Simulation summary

| crystal | symmetry | case | experimental value | theory | volume [Å³ per atom] |
|---|---|---|---|---|---|
| PbSiSb2 | R3m | - | - | PBEsol | 32.0 |
| CuAu-ordered In0.5Ga0.5Sb | - | - | - | revPBE | 34.0 |
| YAlO3 | Imma | - | YAlO3 (P63/mmc): volume = 12.34 Å³/atom (diffraction) | SevenNet-0+D3(BJ) (machine-learned potential) | 10.2 |
| FeSi-type RuSi | P2_13 | biaxially strained by -0.75% in the (001) plane | - | CHGNet 0.3.0 (machine-learned potential) | 13.1 |
| SrAl2Si2 | P-3m1 | - | - | PBE | 22.8 |
| AlScTa2O8 | I-4 | - | - | PBE | 10.5 |
| HFeO2 | Pmn2_1 | - | HFeO2 (Cmc21): volume = 9.31 Å³/atom (diffraction) | PBEsol | 6.8 |
| bcc Ta | - | - | volume = 18.06 Å³/atom (diffraction) | RPBE | 18.6 |